First-principles data

## rhombohedral Cd2Zn3SSe4 (R3m)
r2SCAN results
unit-cell parameter a: 4.092 angstrom
cell parameter along the c axis: 50.50 angstrom
calculated density: 5.231 g/cm³
average nearest-neighbor distance: 2.454 angstrom

## Ba2SrTe3 (P-3m1)
r2SCAN results
unit-cell parameter a: 4.909 angstrom
cell parameter along the c axis: 12.04 angstrom
calculated density: 4.926 g/cm³
average nearest-neighbor distance: 3.454 angstrom

## rhombohedral SnZrCl6 (R-3)
r2SCAN results
unit-cell parameter a: 6.541 angstrom
cell parameter along the c axis: 18.17 angstrom
calculated density: 3.128 g/cm³
average nearest-neighbor distance: 2.525 angstrom

## rhombohedral Cd2SSe (R3m), (0001) biaxial strain, ε = -1.5%
r2SCAN results
unit-cell parameter a: 4.184 angstrom
cell parameter along the c axis: 21.13 angstrom
calculated density: 5.224 g/cm³
average nearest-neighbor distance: 2.563 angstrom
shortest S–neighbor distance in the first coordination shell: 2.538 angstrom
longest S–X distance (X = first-shell neighbor): 2.557 angstrom

## tetragonal Mg3BN3 (P4/mmm), (001) biaxial strain, ε = -1.6%
r2SCAN results
unit-cell parameter a: 3.028 angstrom
cell parameter along the c axis: 7.894 angstrom
calculated density: 2.885 g/cm³
average nearest-neighbor distance: 1.748 angstrom
shortest Mg–neighbor distance in the first coordination shell: 2.027 angstrom
longest Mg–X distance (X = first-shell neighbor): 2.218 angstrom
measured: Mg3BN3 (hexagonal, Mg3BN3(I), low-pressure phase, P63/mmc): density 2.4 g/cm³ (calculated from lattice parameters)

## trigonal BeS (P-3m1), (0001) biaxial strain, ε = -3%
HSE06+D3 results
unit-cell parameter a: 3.340 angstrom
cell parameter along the c axis: 6.185 angstrom
calculated density: 2.283 g/cm³
average nearest-neighbor distance: 2.033 angstrom
shortest Be–neighbor distance in the first coordination shell: 2.033 angstrom
longest Be–X distance (X = first-shell neighbor): 2.187 angstrom
measured: unstrained BeS (F-43m): density 2.4 g/cm³ (298 K)

## tetragonal NaBa4CuC2O10 (I-42m)
r2SCAN results
unit-cell parameter a: 5.826 angstrom
cell parameter along the c axis: 15.42 angstrom
calculated density: 5.201 g/cm³
average nearest-neighbor distance: 1.815 angstrom
shortest O–neighbor distance in the first coordination shell: 1.284 angstrom
longest O–X distance (X = first-shell neighbor): 1.837 angstrom

## hexagonal Pd2Ge (P-62m)
r2SCAN results
unit-cell parameter a: 6.682 angstrom
cell parameter along the c axis: 3.500 angstrom
calculated density: 10.51 g/cm³
average nearest-neighbor distance: 2.530 angstrom
shortest Pd–neighbor distance in the first coordination shell: 2.479 angstrom
longest Pd–X distance (X = first-shell neighbor): 2.909 angstrom
measured: a = 6.712, c = 3.408 Å (Fe2P type), density 10.69 g/cm³ (Fe2P type, X-ray density)

## trigonal InGa2Al3As6 (P3m1), (0001) biaxial strain, ε = +3%
HSE06 results
unit-cell parameter a: 4.178 angstrom
cell parameter along the c axis: 19.82 angstrom
calculated density: 4.349 g/cm³
average nearest-neighbor distance: 2.490 angstrom
shortest Ga–neighbor distance in the first coordination shell: 2.480 angstrom
longest Ga–X distance (X = first-shell neighbor): 2.535 angstrom

## monoclinic SrCaYAgSe4 (P2/m)
r2SCAN results
unit-cell parameter a: 7.208 angstrom
b: 4.209 angstrom
cell parameter along the c axis: 7.360 angstrom
calculated density: 5.048 g/cm³
average nearest-neighbor distance: 2.916 angstrom
β (conventional cell): 109.4 deg

## PdCu2 (I4/mmm)
r2SCAN results
unit-cell parameter a: 2.944 angstrom
cell parameter along the c axis: 8.748 angstrom
calculated density: 10.23 g/cm³
average nearest-neighbor distance: 2.497 angstrom

## InSbO3 (R3m)
r2SCAN results
unit-cell parameter a: 5.967 angstrom
cell parameter along the c axis: 7.699 angstrom
calculated density: 5.972 g/cm³
average nearest-neighbor distance: 2.019 angstrom

## rhombohedral CaIn2SnO6 (R3), under 3 GPa
HSE06 results
unit-cell parameter a: 5.492 angstrom
cell parameter along the c axis: 14.62 angstrom
calculated density: 6.320 g/cm³
average nearest-neighbor distance: 2.095 angstrom
shortest Ca–neighbor distance in the first coordination shell: 2.242 angstrom
longest Ca–X distance (X = first-shell neighbor): 2.427 angstrom

## CuAu-ordered CuInSe2, (001) biaxial strain, ε = +1.5%
r2SCAN results
unit-cell parameter a: 4.188 angstrom
cell parameter along the c axis: 5.662 angstrom
calculated density: 5.623 g/cm³
average nearest-neighbor distance: 2.483 angstrom
shortest Se–neighbor distance in the first coordination shell: 2.435 angstrom
longest Se–X distance (X = first-shell neighbor): 2.628 angstrom
measured: unstrained CuInSe2 (chalcopyrite, I-42d): density 5.77 g/cm³

## Ag2CdSiSSe3 (Cm), +1% biaxial strain in the (001) plane
HSE06 results
unit-cell parameter a: 8.187 angstrom
b: 8.294 angstrom
cell parameter along the c axis: 7.180 angstrom
calculated density: 5.153 g/cm³
average nearest-neighbor distance: 2.360 angstrom
shortest Ag–neighbor distance in the first coordination shell: 2.546 angstrom

## hexagonal Ga2TeS (P63mc)
HSE06+D3 results
unit-cell parameter a: 3.845 angstrom
cell parameter along the c axis: 16.71 angstrom
calculated density: 4.645 g/cm³
average nearest-neighbor distance: 2.470 angstrom
shortest S–neighbor distance in the first coordination shell: 2.416 angstrom
longest S–X distance (X = first-shell neighbor): 2.416 angstrom

## hexagonal LaZnSi (P-6m2), (0001) biaxial strain, ε = +3%
r2SCAN results
unit-cell parameter a: 4.336 angstrom
cell parameter along the c axis: 4.340 angstrom
calculated density: 5.461 g/cm³
average nearest-neighbor distance: 2.773 angstrom
shortest La–neighbor distance in the first coordination shell: 3.313 angstrom
longest La–X distance (X = first-shell neighbor): 3.313 angstrom

## Nb2CuCS2 (P3m1), -1.5% biaxial strain in the (11-20) plane
r2SCAN results
unit-cell parameter a: 3.334 angstrom
cell parameter along the c axis: 8.869 angstrom
calculated density: 6.245 g/cm³
average nearest-neighbor distance: 2.201 angstrom
shortest Cu–neighbor distance in the first coordination shell: 2.153 angstrom
longest Cu–X distance (X = first-shell neighbor): 2.279 angstrom

## La2STeH2 (P-3m1)
r2SCAN results
unit-cell parameter a: 4.154 angstrom
cell parameter along the c axis: 8.229 angstrom
calculated density: 5.934 g/cm³
average nearest-neighbor distance: 2.650 angstrom
average nearest-neighbor distance around Te (CN = 12): 3.278 angstrom

## tetragonal ZnAlBO4 (I-4), (001) biaxial strain, ε = -1.6%
r2SCAN results
unit-cell parameter a: 4.426 angstrom
cell parameter along the c axis: 7.140 angstrom
calculated density: 3.969 g/cm³
average nearest-neighbor distance: 1.585 angstrom
shortest Al–neighbor distance in the first coordination shell: 1.761 angstrom
longest Al–X distance (X = first-shell neighbor): 1.761 angstrom

## O3-LiMoO2, under 4 GPa
r2SCAN results
unit-cell parameter a: 2.752 angstrom
cell parameter along the c axis: 15.91 angstrom
calculated density: 6.438 g/cm³
average nearest-neighbor distance: 2.049 angstrom
shortest Li–neighbor distance in the first coordination shell: 2.029 angstrom
longest Li–X distance (X = first-shell neighbor): 2.029 angstrom
measured: LiMoO2 (R-3m) at ambient pressure: a = 2.866, c = 15.474 Å (neutron powder diffraction)

## tetragonal AgMn2InTe4 (I-42m), (001) biaxial strain, ε = +0.75%
HSE06 results
unit-cell parameter a: 6.517 angstrom
cell parameter along the c axis: 12.59 angstrom
calculated density: 5.235 g/cm³
average nearest-neighbor distance: 2.778 angstrom
shortest In–neighbor distance in the first coordination shell: 2.808 angstrom
longest In–X distance (X = first-shell neighbor): 2.808 angstrom

## KNaCu2Se2 (P-3m1), -1% biaxial strain in the (0001) plane
HSE06 results
unit-cell parameter a: 4.128 angstrom
cell parameter along the c axis: 8.983 angstrom
calculated density: 4.349 g/cm³
average nearest-neighbor distance: 2.675 angstrom
shortest Na–neighbor distance in the first coordination shell: 3.112 angstrom
longest Na–X distance (X = first-shell neighbor): 3.149 angstrom

## CsRbAgSb (Ama2), +1.5% biaxial strain in the (001) plane
r2SCAN results
unit-cell parameter a: 6.822 angstrom
b: 8.613 angstrom
cell parameter along the c axis: 11.27 angstrom
calculated density: 4.492 g/cm³
average nearest-neighbor distance: 3.246 angstrom
shortest Ag–neighbor distance in the first coordination shell: 2.708 angstrom